Calculated properties

We ran DFT (PBEsol) on an Ag dopant on a Ti site (Ag<sub>Ti</sub>) in Ti<sub>2</sub>MoSb [P4/mmm] (1 in 16) and found that its substitution energy is 1.85 eV.
When neutral antisite Pd on the Sn sublattice (Pd<sub>Sn</sub>) in Pd<sub>6</sub>Sn<sub>2</sub>Te [P-62m] (27-atom cell) is calculated with vdW-DF-cx, the density of states within about 0.4 eV of the Fermi level is 0.385 states/eV per atom.
We ran DFT (PBEsol) on YScIrNi [F-43m] and found that its elastic constant C44 is 48.05 GPa, its Poisson's ratio (Hill average) is 0.355, its longitudinal speed of sound in a polycrystal is 4.522 km/s, its transverse speed of sound in a polycrystal is 2.143 km/s and its elastic Debye temperature is 276.7 K.
When a neutral native Cl interstitial (Cl<sub>i</sub>) in La<sub>4</sub>InCl<sub>5</sub> [P-1] (30-atom cell) is calculated with DFT (r2SCAN), the density of states within about 0.4 eV of the Fermi level is 0.450 states/eV per atom.
We ran HISS on a (11-20) slab of gadolinium oxide (about 7 Å thick, with La for the outermost Gd) and found that its net magnetic moment is 1.40 μB per atom.
Experiment gives InGa3N4 (alloy, P63mc) a band gap of 2.55 eV (film, 105 nm, 295 K, optical transmission). We ran hybrid DFT (HSE06) on neutral antisite Ga on the In sublattice (Ga<sub>In</sub>) in InGa<sub>3</sub>N<sub>4</sub> [Pmm2] (32-atom cell) and found that its computed widest gap near the Fermi level is 2.151 eV and its computed gap between filled and empty levels is 2.151 eV.
When the (100) surface of WAlO<sub>4</sub> [Cmmm] (9.5 Å film) is calculated with DFT (r2SCAN), the surface energy is 2.76 J/m².
We ran DFT (LDA) on YMn₂PN [Cmcm, no. 63] and found that its net magnetic moment is 0.77 μB per atom.
We ran DFT (r2SCAN) on Au substituting for Si (site 2 of 3) in Fe11Si5 [Pm-3m] (1 in 10) (remark: doubtful: the cells may be in different spin or electronic states, so their differences needn't come from the stated change) and found that its spin polarisation near the Fermi level is -40.51 % and its net spin moment of the cell is 45.77 μB.
We ran DFT (r2SCAN) on the (100) surface of Li<sub>2</sub>CdSiS<sub>4</sub> [I-4] (14.0 Å film) and found that its electron affinity is 2.78 eV.
We ran DFT (PBEsol) on the (010) surface of CaMg<sub>5</sub>Pt<sub>6</sub> [Cmmm] (6.4 Å film) (remark: doubtful) and found that its density of states within about 0.2 eV of the Fermi level is 0.449 states/eV per atom.
When a neutral Cu monovacancy (V<sub>Cu</sub>) in AgCu<sub>2</sub> [I4/mmm] (27-atom cell, Cu-rich) is calculated with DFT (r2SCAN), the formation energy is 0.76 eV.
We ran DFT (r2SCAN) on the (110) surface of MgMnRhPt [F-43m] (4.3 Å film) and found that its density of states within about 0.2 eV of the Fermi level is 0.651 states/eV per atom, its spin polarisation near the Fermi level is 40.21 % and its largest spin moment on one atom is 3.971 μB.
When a Sn dopant on an Al site (Sn<sub>Al</sub>) in HfRhAl [Pnma] (1 in 8) is calculated with r2SCAN+SOC, the density of states within about 0.4 eV of the Fermi level is 0.480 states/eV per atom.
Measurements on HfSiO4 (I41/amd) find a formation enthalpy of -2050 kJ/mol (powder, 298 K, drop solution calorimetry). We ran SevenNet-l3i5 (machine-learned potential) on HfSiO4 [I41/amd] and found that its formation energy is -3.19 eV per atom.
We ran HSE06+D3(BJ) on a neutral Cl vacancy in ZrSHCl [R3m] (28-atom cell) (remark: doubtful) and found that its computed widest gap near the Fermi level is 0.915 eV.
When the (100) surface of LiCaBi [Pnma] (7.7 Å film) is calculated with hybrid DFT (HSE06), the computed smallest direct gap is 0.959 eV.
When Mg2Ge2SbAs2P [C2] is calculated with DFT (r2SCAN), the volume is 25.5 Å³ per atom.
When a Zr dopant on a Ti site (Zr<sub>Ti</sub>) in TiV [P4/nmm] (1 in 16) is calculated with DFT (r2SCAN), the density of states within about 0.4 eV of the Fermi level is 1.463 states/eV per atom.
When a (100) slab of BaAg<sub>2</sub>GaGe (about 9 Å thick (on the ordered crystal's own axes), with Zn for the outermost Ag) is calculated with DFT (r2SCAN), the work function is 3.47 eV.
When Ca<sub>2</sub>AlCrF<sub>10</sub> [P-1] is calculated with MS0 (remark: doubtful: it includes the strain energy of another functional's geometry), the formation energy is -3.60 eV per atom.
We ran WC on ZrSeH2 [R3m] and found that its volume is 12.1 Å³ per atom.
When a neutral Se vacancy in ZnCd3Se4 [P-43m] (32-atom cell, from the pure elements) is calculated with MACE-MPA-0 (machine-learned potential), the formation energy is 2.58 eV.
When SrCaSiGeN<sub>2</sub> [Pm] is calculated with hybrid DFT (HSE06) (remark: doubtful: it includes the strain energy of another functional's geometry), the energy of mixing from SrCaGe2N2 and SrCaSi2N2 in the P21/m structure is 17.32 meV/atom.
When the (100) surface of Nb<sub>2</sub>In<sub>5</sub> [P4/mbm] (15.0 Å film) is calculated with HSE12s+SOC, the density of states within about 0.2 eV of the Fermi level is 0.479 states/eV per atom.
When a Ga dopant on an Al site (Ga<sub>Al</sub>) (next to 9 Al and 3 Cr) in CrAl<sub>5</sub> [C2/c] (1 in 30) is calculated with hybrid DFT (HSE06), the density of states within about 0.4 eV of the Fermi level is 0.275 states/eV per atom.
We ran B3PW91 on NaLiMg4In2Se8 [Pm] and found that its onset of strong absorption (10 per μm) is 3.793 eV, its reflectance at 589 nm is 14.68 %, its refractive index at 589 nm is 2.242, its extinction coefficient at 589 nm is 0.000, its refractive index at 193 nm is 2.742 and its extinction coefficient at 193 nm is 1.219.
When CsIF [I4/mmm] is calculated with PBEsol+D3, the volume is 32.7 Å³ per atom.
When CaPdMnGe<sub>2</sub> [I-4m2] is calculated with MS0 (remark: doubtful: it includes the strain energy of another functional's geometry), the formation energy is -0.62 eV per atom.
When a Sb dopant on a vanadium site (Sb<sub>V</sub>) in TiVO<sub>4</sub> [Pca2<sub>1</sub>] (1 in 8) is calculated with hybrid DFT (HSE06) (remark: doubtful: the cells may differ in a second way, such as a distortion that only some of them made, so their differences needn't come from the stated change), the lattice constant a is 5.138 Å, the lattice constant b is 5.413 Å, the lattice constant c is 9.141 Å and the change in volume per atom is 1.909 %.
We ran DFT (r2SCAN) on a Ge dopant on a P site (Ge<sub>P</sub>) (site 2 of 2) in lithium titanium pyrophosphate [P2<sub>1</sub>] (1 in 8) and found that its lattice constant a is 4.930 Å, its lattice constant b is 8.168 Å, its lattice constant c is 7.056 Å, its mean distance from the doped site to its 4 nearest neighbours is 1.743 Å and its change in volume per atom is 0.051 %.
When a (110) slab of Sr<sub>2</sub>MgZn (about 8 Å thick, with Ga for the outermost Mg) is calculated with DFT (r2SCAN), the work function is 2.86 eV.